Crystal  Space group  System  Functional  Remark  Result  experimental value
orthorhombic SnSiO4  Cmmm, no. 65  ordered, space group Pm, 67% unlike pairs  GGA-PBEsol  -  average volume per atom 10 A^3/atom  -
orthorhombic Mo2SSe3  Pmn2_1, no. 31  ε_biax = -2.4% in the (001) plane, all other strains zero  r2SCAN+D3(BJ)  -  hole effective mass (harmonic mean over directions) 0.996 mₑ; energy difference ΔE with respect to the unstrained lattice 19.03 meV per atom; mean in-plane stress σ_∥ (positive = tensile) -6.508 GPa  -
NiAs-type BaO  P6_3/mmc, no. 194  -  GGA-PBE  -  cell length a 3.812 Å; lattice parameter c 6.641 Å; volumetric mass density 6.094 g/cm3; average distance from each atom to its closest neighbor 2.757 Å; shortest Ba nearest-neighbour distance 2.757 Å; longest center-to-vertex distance in the Ba coordination polyhedron 2.757 Å  BaO (rock salt, Fm-3m): density = 5.992 g/cm³ (298 K, X-ray density)
orthorhombic PtNiSi2  Pmc2_1, no. 26  +3.6% [010] uniaxial strain, lateral dimensions fixed  GGA-PBEsol  -  calculated energy gap 0.0 eV  -
orthorhombic AlInSb2  Ima2, no. 46  -  LDA  -  volumetric mass density 5.221 g/cm3; average distance from each atom to its closest neighbor 2.675 Å; cell length a 8.850 Å; length of lattice vector b 8.848 Å; lattice parameter c 12.52 Å  -
zinc-blende GaP  F-43m  on the lattice of AlP  GGA-PBE  -  static dielectric constant ε_0 13  unstrained GaP (F-43m): static permittivity = 11.02 (low temperature, from fit to distant pair lines, donor-acceptor pair spectra)
Co3Ge2  P-6m2  -1.5% uniaxial strain along [0001]  LDA  -  net spin moment 0.3 μB per atom  -
HfTi3O8  C222  +1.5% biaxial strain in the (010) plane  GGA-PBEsol  -  cell length a 5.494 Å; length of lattice vector b 9.646 Å; lattice parameter c 5.500 Å; volumetric mass density 5.128 g/cm3; average distance from each atom to its closest neighbor 1.962 Å; shortest Ti nearest-neighbour distance 1.933 Å  -
corundum-type In2O3  R-3c, no. 167  ε_biax = +2% in the (0001) plane, all other strains zero  r²SCAN  -  calculated energy gap 1.2 eV  unstrained In2O3 (corundum (α), R-3c): optical gap = 3.7 eV
Fe4Ni  Fmmm  -1.5% biaxial strain in the (001) plane  LDA  -  cell length a 2.766 Å; length of lattice vector b 3.779 Å; lattice parameter c 19.46 Å; volumetric mass density 9.209 g/cm3; average distance from each atom to its closest neighbor 2.342 Å; shortest Ni nearest-neighbour distance 2.342 Å  -
rhombohedral Cs2LiInCl6  R-3m, no. 166  (0001) in-plane biaxial strain of -0.8%  r²SCAN  -  calculated energy gap 4.0 eV  -
tetragonal Ba2ScTaO6  P4/mmm, no. 123  -  GGA-PBE  -  hole effective mass (harmonic mean over directions) 1.579 mₑ  -
α-CaF2  -  -  GGA-PBEsol  -  average volume per atom 13 A^3/atom  volume = 13.58 Å³/atom (diffraction)
rock-salt ZnO  -  -  GW (G₀W₀@PBE)  -  calculated energy gap 2.1 eV  ZnO (phase not stated): band gap = 3.2 eV (probably optical gap)
hexagonal InGaAlP3  P6_3mc, no. 186  -  LDA  doubtful: it includes the strain energy of another functional's geometry  ΔH_f -0.4 eV/atom  -
hexagonal VReS4  P-6m2, no. 187  -  MS2  -  calculated energy gap 0.0 eV  -